{"formula": "HfSeTe", "sg": "Cm, #8", "case": "atomically thin sheet, number of layers: 1", "xc": "HISS", "calculated VBM–CBM gap [eV]": 0.66}
{"formula": "AgCuIn2Bi2", "sg": "F222, #22", "xc": "HSEsol", "calculated VBM–CBM gap [eV]": 0.00}
{"formula": "WNi2", "case": "(110) thin film, around 11 Å thick, {111} surface in the parent cubic setting", "xc": "DFT-HSE06", "calculated VBM–CBM gap [eV]": 0.00}
{"formula": "TaO2(001) slab", "sg": "P21/c, #14", "case": "5.1 Å slab", "xc": "DFT-HSE06", "calculated VBM–CBM gap [eV]": 1.56, "expt.": "TaO2 (P42/mnm): band gap 0.3 eV (film, spectroscopic ellipsometry)"}